First-principles data

Compound  Symmetry  Case  measured  Functional  Remark  Result
TaVO4  Cmmm  -0.5% (100) biaxial strain  -  PBE  -  largest V–ligand distance in the first coordination shell 2.034 Å; strain perpendicular to the (100) plane 0.175 %
Mo4Se3Te5  Pm  -3% biaxial strain in the (001) plane  -  rev-vdW-DF2  doubtful  effective mass of electrons 0.44 m0
NbBiO4  Pmn21  -  NbBiO4 (phase not stated): density = 7.297 g/cm³ (from XRD lattice parameters)  PBE  -  length of lattice vector a 3.972 Å; b-axis length 5.878 Å; unit cell dimension c 9.230 Å; crystal density 5.639 g cm⁻³; average nearest-neighbor distance 1.950 Å
Cr2TlKF6  Fm-3m  +2% (001) biaxial strain  -  MACE-MPA-0 (machine-learned potential)  doubtful: this method may have relaxed the cell to another structure than the given one  V/N 16 Å³/atom
NiO2  R-3m  -1.2% (0001) biaxial strain  -  LDA  -  V/N 10 Å³/atom
Ga3AlCa4Si4H4  P3m1  -  -  MACE-MPA-0 (machine-learned potential)  -  lowest Γ-point phonon frequency excluding acoustic modes (imaginary reported as negative) 84.63 1/cm
Mo3TaS8  Imm2  -  -  vdW-DF-C09  doubtful: it includes the strain energy of another functional's geometry  E_form -1.2 eV per atom
Pt6BiSb  I4mm  -  -  PET-OMAD-S (machine-learned potential)  -  E_form -0.1 eV per atom
ordered Al0.75In0.25P  P-43m  -  -  PBEsol  without LO-TO splitting  highest-frequency Γ mode without LO–TO splitting 423 1/cm
ordered Sn0.25Ge0.75  R3m  -  -  PBEsol  -  E_form 0.0 eV per atom
ordered GeS0.5Se0.5  Amm2  -  -  rev-vdW-DF2  -  orientationally averaged effective hole mass (harmonic average) 0.165 m0
SnCdSe2  P-4m2  -  -  MACE-MPA-0 (machine-learned potential)  doubtful: the cell is unstable against strain in DFT  elastic stiffness coefficient c11 34.67 GPa; elastic stiffness coefficient c12 24.31 GPa; elastic stiffness coefficient c13 27.56 GPa; elastic stiffness coefficient c33 35.92 GPa; elastic stiffness coefficient c44 -28.55 GPa
Li16Nb2N8O  R-3  -1.6% biaxial strain in the (0001) plane  unstrained Li16Nb2N8O (R-3): a = 5.984 Å (single crystal, single-crystal diffraction)  PBE  -  length of lattice vector a 5.879 Å; unit cell dimension c 25.81 Å; crystal density 2.740 g cm⁻³; average nearest-neighbor distance 2.000 Å; shortest bond length from O to its first coordination sphere 2.011 Å; largest O–ligand distance in the first coordination shell 2.012 Å
ordered Zn0.5Cd0.5S  P4/mmm  -  -  PBE  -  V/N 19 Å³/atom
In2Ga2PAs3  Cm  -  -  PBE+D3  doubtful: it includes the strain energy of another functional's geometry  E_form -0.3 eV per atom
CdLi2Ge  P-6m2  -  -  r²SCAN  -  crystal density 4.425 g cm⁻³; average nearest-neighbor distance 2.489 Å; length of lattice vector a 4.232 Å; unit cell dimension c 4.814 Å; ⟨d_NN⟩ (Ge site, 6-fold coordination) 2.691 Å
stishovite (SiO2)  P42/mnm  -  optical gap = 8.75 eV (single crystal, 290 K, optical absorption threshold)  revPBE+D3(BJ)  -  theoretical minimum direct band gap 5.503 eV
HfAl2BaO6  R32  -  -  PBE0@PBE  -  theoretical band gap 5.6 eV
anatase-type SnO2  -  uniaxial strain ∥ [001]: +1%  unstrained SnO2 (rutile, P42/mnm): band gap = 3.7 eV  PBE0@PBE  -  theoretical minimum direct band gap 4.635 eV
orthorhombic NiGe  -  under biaxial strain of +3% in the (001) plane, other dimensions fixed  -  vdW-DF-C09  -  density of states within about 0.2 eV of the Fermi energy 0.325 states/eV per atom; E_strained − E_unstrained 24.98 meV/atom; average in-plane stress (tensile positive) 8.816 GPa
zinc-blende AlP  F-43m  -  -  WC  -  effective mass of electrons 0.32 m0
BiSnSbTe4  -  two-dimensional crystal, uniaxially strained in-plane by +2%, normal to a shortest lattice vector  -  PBE  -  average nearest-neighbor distance 3.107 Å; distance between the outermost atomic planes 11.14 Å; shortest bond length from Sb to its first coordination sphere 3.027 Å; largest Sb–ligand distance in the first coordination shell 3.233 Å; transverse in-plane strain ε_trans -0.446 %
TaHfN2  P-6m2  -  -  PBE  -  length of lattice vector a 3.047 Å; unit cell dimension c 5.582 Å; crystal density 14.34 g cm⁻³; average nearest-neighbor distance 2.229 Å
Al2Ga4P3Sb3  P-4m2  lattice fixed to that of Ga4Al2P3As3  -  PBE  -  orientationally averaged effective hole mass (harmonic average) 0.173 m0
WN  P63mc  -  WN (δ, WC-type, P-6m2): formation enthalpy = -24.5 kJ/mol (298 K)  LDA  -  E_form -0.4 eV per atom
InTe  C2/m  -  InTe (I4/mcm): band gap = 0.22 eV (polycrystal, optical absorption)  HSE06@PBE  doubtful: the step to a band edge, which was taken from another method's bands, may not hold here  theoretical band gap 0.5 eV
NbZr2N3  P-3m1  +1% (0001) biaxial strain  -  PET-MAD-S 1.6 (machine-learned potential)  -  V/N 12 Å³/atom
ordered Na0.5Li0.5S  P63/mmc  +2.25% (0001) biaxial strain  -  LDA  -  orientationally averaged effective hole mass (harmonic average) 0.687 m0; E_strained − E_unstrained 4.429 meV/atom; average in-plane stress (tensile positive) 1.754 GPa
HGaO2  Pa-3  -  HGaO2 (Pnma): formation enthalpy = -705.1 kJ/mol (powder, from solubility measurements and heat-capacity entropy)  r²SCAN  doubtful: it includes the strain energy of another functional's geometry  E_form -1.6 eV per atom
AlB4P5  R3m  -  -  PBEsol  -  V/N 13 Å³/atom
Al2InSc2N5  C2/m  -  -  PBE  -  effective mass of electrons 0.46 m0
ZnCdMg2O4  Pm  strained +2.25% in shear between [001] and [010]  -  AM05  doubtful  orientationally averaged effective hole mass (harmonic average) 0.729 m0